InGa2AlO6 (R3) (+1.5% biaxial strain in the (0001) plane, other dimensions held) was studied in HSE06@PBE, where its calculated lowest direct band-gap energy E_dir equals 3.779 eV.
AlBNP (P-6m2, no. 187) was studied in HSE06@PBE, where its calculated lowest direct band-gap energy E_dir equals 1.261 eV.
Within PBE0, GaIn3P4 (Cm) is found to have a calculated lowest direct band-gap energy E_dir of 2.152 eV. Experimentally, In0.75Ga0.25P (P63mc) has a band gap of 1.6 eV (nanostructure, 10 K, photoluminescence assigned to band-to-band emission).
Within PBEsol, In2AlP2As (Imm2) (-1% uniaxial strain along [010]) is found to have a calculated lowest direct band-gap energy E_dir of 1.010 eV.
InScO₃ (indium scandium oxide) (R3m, no. 160) was studied in PBE, where its calculated lowest direct band-gap energy E_dir equals 2.082 eV.
YLuTa₂O₈ (yttrium lutetium tantalum oxide) (P2, no. 3) (+3% biaxial (001) strain at constant perpendicular cell length) was studied in HSE06@PBE, where its calculated lowest direct band-gap energy E_dir equals 6.371 eV.
monoclinic GaAlO₃ (+1.6% [100] uniaxial strain) was studied in PBE, where its calculated lowest direct band-gap energy E_dir equals 3.539 eV. In the lab, GaAlO3 (alloy, R-3c) shows a band gap of 6.45 eV (film, XPS energy-loss onset).
Within B3LYP, cubic strontium zirconium oxide (Pm-3m, no. 221) (under 5 GPa) is found to have a calculated lowest direct band-gap energy E_dir of 5.634 eV.